Simulation summary

1. A15 Ti3Ir (Pm-3n): PBEsol electronic DOS in a window of about ±0.2 eV centered on the Fermi energy 1.353 states/eV per atom
2. Sn2Pb (#225), in the unit cell of PtSn2: PBE mean Fermi velocity ⟨v_F⟩ 11.71 10⁵ m/s
3. rock-salt zirconium carbide, at 4 gigapascals: PBE V/N 13 Å^3/atom; vs measured: ZrC (Fm-3m) at ambient pressure: volume 12.98 Å³/atom (298 K, diffraction)
4. zinc-blende SiGe (F-43m), -2.4% biaxial strain in the (001) plane: GFN1-xTB (tight binding) V/N 23 Å^3/atom
5. LaAlGe (I41md), at 0.5 GPa: PBEsol V/N 23 Å^3/atom; vs measured: LaAlGe (I41md) at ambient pressure: volume 23.23 Å³/atom (diffraction)
6. CdSeO3 (R-3c): r2SCAN mass per unit volume 5.481 g/cm³, average nearest-neighbor distance ⟨d_NN⟩ 1.912 Å, unit cell dimension a 5.597 Å, unit-cell edge length c 16.04 Å, mean distance d_avg of the 3 nearest atoms from the Se site 1.811 Å
7. NiAl (P-6m2), on the lattice of TiAl: r2SCAN electronic DOS in a window of about ±0.2 eV centered on the Fermi energy 0.701 states/eV per atom, mean Fermi velocity ⟨v_F⟩ 3.935 10⁵ m/s, largest atomic spin magnetic moment 0.000 Bohr magnetons, unscreened plasma energy averaged over polarisation directions 4.833 eV, basal-plane Drude plasma energy ħω_p 4.009 eV, ω_p ∥ c 6.158 eV
8. A7 antimony, -1% equibiaxial strain in (10-10): PET-OMAD-S (machine-learned potential) energy difference ΔE with respect to the unstrained lattice 1.260 meV/atom, mean in-plane stress σ_∥ (positive = tensile) -0.683 GPa
9. ordered Ga0.5Al0.5N (#123), +2.4% equibiaxial strain in (001): PBEsol unit cell dimension a 2.996 Å, unit-cell edge length c 4.062 Å, mass per unit volume 5.678 g/cm³, average nearest-neighbor distance ⟨d_NN⟩ 2.031 Å, shortest Ga–neighbor distance in the first coordination shell 2.031 Å, distance from gallium to the furthest atom in its first coordination sphere 2.119 Å
10. AlBaGeH (#156): GW (G0W0 from PBE) theoretical E_gap 1.1 eV
11. hcp Ag (P63/mmc), at 3 GPa: EAM (force field) lowest optical phonon frequency at Γ (imaginary shown as negative) 82.57 cm-1
12. cubic aluminum antimonide, -1.5% strain applied along the [110] axis: PBE+D3 theoretical E_gap 1.1 eV; vs measured: unstrained AlSb (zincblende, F-43m): band gap 1.6 eV (0 K)